First-principles data

With N12, we obtain for monoclinic K2SnBr4 (space group C2/m) (remark: doubtful: it includes the strain energy of another functional's geometry) an E_form of -1.29 eV atom⁻¹. With r²SCAN+rVV10, we obtain for Mo2TiSe3Te3 (space group Cm) an E_form of -0.63 eV atom⁻¹. With MACE-MPA-0 (machine-learned potential), we obtain for tetragonal BiTeS2O (space group P4/nmm) an E_form of -0.51 eV atom⁻¹. Calculations on a 2D sheet of triclinic ZrS2Br2 (space group P-1) (1 layer) with rev-vdW-DF2 (remark: doubtful: it includes the strain energy of another functional's geometry) yield an E_form of -1.39 eV atom⁻¹. With SCAN, we obtain for Bi2Sb2S2TeSe3 (space group Cm) (remark: doubtful: it includes the strain energy of another functional's geometry) an E_form of -0.21 eV atom⁻¹. Calculations on tetragonal LaAg2Sn2 (space group P4/nmm) with r2SCAN yield an E_form of -0.46 eV atom⁻¹. Calculations on a 2D sheet of rhombohedral Ti2SbTe2 (space group R-3m) (1 layer) with LDA (remark: doubtful: it includes the strain energy of another functional's geometry) yield an E_form of -0.56 eV atom⁻¹. In the lab, Cu2GeSe3 (Cc) shows a formation enthalpy of -0.3004 eV/atom (powder, 298 K, EMF with a solid Cu+ electrolyte). Calculations on monoclinic copper germanium selenide (Cu2GeSe3) (space group Cc) with LDA (remark: doubtful: it includes the strain energy of another functional's geometry) yield an E_form of -0.21 eV atom⁻¹. Calculations on Li3TaO4 (space group Pmn21) with PBEsol yield an E_form of -2.53 eV atom⁻¹. Calculations on orthorhombic Rb2AgBr3Cl (space group Amm2) with BEEF-vdW yield an E_form of -1.35 eV atom⁻¹. With PET-OMat-S (machine-learned potential), we obtain for BaZnGa (space group P63/mmc) an E_form of -0.32 eV atom⁻¹. With PET-OMat-S (machine-learned potential), we obtain for monoclinic SiGeC2 (space group Cm) an E_form of 0.06 eV atom⁻¹.